Ta5VRhNi (Pmm2) / HSE06 / volume: 16.0 Å³/atom
gamma''-NbNi3 (I4/mmm), -1% uniaxial strain parallel to [001] / PET-OMat-S (machine-learned potential) / volume: 12.4 Å³/atom; vs measured: unstrained NbNi3 (I4/mmm): volume 12.14 Å³/atom (diffraction)